Computed values

* Ni$_3$AuC [Pm$\bar{3}$m]: r²SCAN states at Fermi level with spin-orbit coupling 0.57 per eV per atom
* Pd$_5$P$_2$ [C2/c]: r²SCAN interband ε2 (0.5 eV) 73, interband ε2 (0.75 eV) 56, interband ε2 (1 eV) 39, interband ε2 (1.25 eV) 26, interband ε2 (1.5 eV) 22, interband ε2 (2 eV) 17
* Fe9ZnSi2 [I4/mmm]: r²SCAN permittivity at 633 nm (ε1) 1.0, permittivity at 633 nm (ε2) 24
* Sr$_5$Mg$_2$ [C2/c]: r²SCAN resistivity times mean free path along worst axis 98.5 ×10⁻¹⁶ Ω m²
* ZrRh$_5$Si [P4/mmm]: r²SCAN bulk modulus 225 GPa
* Sc$_8$AsSe$_3$S$_4$ [R$\bar{3}$m]: r²SCAN width of hyperbolic range 0.00 eV, mean interband ε2 from 800 to 2500 nm 18
* Pd$_3$Se [Immm]: r²SCAN colour CIELAB (L*) 80, colour CIELAB (a*) -1, colour CIELAB (b*) -1, colour CIELAB (C*) 2
* HfNiRh$_4$Zn$_2$ [P4/mmm]: r²SCAN sizes of spin moments (with spin-orbit coupling, Ni) 1.17 μB, sizes of spin moments (with spin-orbit coupling, Rh) 0.35 μB, net spin moment (with spin-orbit coupling) 2.21 μB per formula unit
* GaSn$_2$Bi [P4/mmm]: r²SCAN+rVV10 calculated band gap with spin-orbit coupling 0.00 eV
* Sr$_3$LaMn$_2$W$_2$O$_{12}$ [P1]: r²SCAN+U elastic constant (C45) 1.4 GPa, elastic constant (C46) -2.3 GPa, elastic constant (C56) -1.2 GPa
* Ca(AsF$_6$)$_2$ [I$\bar{4}$2d]: r²SCAN electron mass (in the ab plane) 1.2 m_e, electron mass (along c) 1.1 m_e
* Ni3Pd2Pt [P-1]: r²SCAN states at the Fermi level 0.93 per eV per atom
* Mg$_3$HfPt$_4$ [Pmma]: r²SCAN nearest neighbours (Mg–Pt) 2.72 Å, nearest neighbours (Hf–Pt) 2.79 Å
* NaHoPd$_6$O$_8$ [Pm$\bar{3}$]: r²SCAN electrons per atom (filled shells, Ho 5d) 1.3, band centre from the Fermi level (filled shells, Ho 5d) -4.96 eV, electrons per atom (filled shells, Pd 4d) 8.6, band centre from the Fermi level (filled shells, Pd 4d) -3.11 eV, electrons per atom (filled shells, O 2p) 4.9, band centre from the Fermi level (filled shells, O 2p) -4.98 eV
* CaBr4 [P-1]: HSE calculated least direct gap 2.95 eV, calculated band gap with spin-orbit coupling 2.87 eV
* SrCaHfSnO$_6$ [F$\bar{4}$3m]: HSE calculated band gap 5.5 eV
* TaFe$_4$Al [F$\bar{4}$3m]: r²SCAN states at the Fermi level per eV per atom of its element (Ta 5d) 0.32, states at the Fermi level per eV per atom of its element (Fe 3d) 0.55, states at the Fermi level per eV per atom of its element (Al 3p) 0.21
* BaCuP [P$\bar{6}$m2]: r²SCAN calculated band gap 0.0 eV
* MgTiIrIn [P4mm]: r²SCAN unscreened plasma energy of free electrons 1.77 eV, least unscreened plasma energy over polarisations 1.46 eV, lowest plasmon 12.66 eV, sunlight absorbed by an opaque piece 42 %, daylight through a 10 nm film 20 %, width of hyperbolic range 0.00 eV
* veszelyite (Cu$_2$Zn(PO$_4$)(OH)$_3$·2H$_2$O): r²SCAN+U volume 9 Å³/atom; vs measured: volume 9.18 Å³/atom (296 K, diffraction)
* La$_2$Ag$_3$Ga [Imm2]: r²SCAN colour CIELAB (L*) 80, colour CIELAB (a*) -3, colour CIELAB (b*) 8, colour CIELAB (C*) 9
* Mg$_4$PtCu [I422]: r²SCAN formation energy -0.4 eV/atom
* Ca3LaCr2Ti2O12 [P1]: r²SCAN+U elastic constant (C45) -3.1 GPa, elastic constant (C46) 0.9 GPa, elastic constant (C56) 0.4 GPa
* Ba$_2$LaAl$_2$As$_4$ [C2/m]: r²SCAN+rVV10 plasma frequency 2.44 eV, rms Fermi velocity 3.78 ×10⁵ m/s, resistivity times mean free path 38.4 ×10⁻¹⁶ Ω m², lowest plasma frequency 1.37 eV, highest plasma frequency 3.57 eV, resistivity times mean free path along best axis 21.4 ×10⁻¹⁶ Ω m²
* C$_{14}$H$_{14}$CuIN$_2$O$_2$ [Pc]: r²SCAN+rVV10 hole mass (along b) 1.3 m_e, hole mass (along c) 11 m_e
* Ni$_2$InS$_3$ [Pc]: HSE calculated band gap 0.1 eV
* La$_4$Cu [I4/m]: r²SCAN colour CIELAB (L*) 86, colour CIELAB (a*) -2, colour CIELAB (b*) 4, colour CIELAB (C*) 4
* Ag$_2$BeSnSe$_4$ [I$\bar{4}$2m]: r²SCAN+rVV10 shifted to the HSE06 gap refractive index at 589 nm (across c) 2.39, refractive index at 589 nm (along c) 3.12
* C$_6$H$_{10}$CuN$_2$O$_6$S [P$\bar{1}$]: r²SCAN+rVV10 electron density of states mass 11 m_e, effective density of conduction states at 300 K 9e+20 per cm³, distance to the next conduction band of its spin 2.45 eV, hole density of states mass 21 m_e, effective density of valence states at 300 K 2.4e+21 per cm³, distance to the next valence band of its spin 0.35 eV
* MgHf$_3$Mn$_2$ [P4/mmm]: r²SCAN wavelength (dip in reflectance) 480 nm, reflectance (dip in reflectance) 51 %
* Ti$_5$Se$_8$ [C2/m]: r²SCAN bulk over shear modulus 1.40, longitudinal sound speed 4.69 km/s, transverse sound speed 2.84 km/s, mean sound speed 3.14 km/s, Debye temperature 339 K, minimum lattice thermal conductivity 0.76 W/(m K)
* Na$_8$BaSr$_3$ [P3m1]: r²SCAN mean Bader basin volume (Na) 20.7 Å³, mean Bader basin volume (Ba) 56.0 Å³, mean Bader basin volume (Sr) 101.2 Å³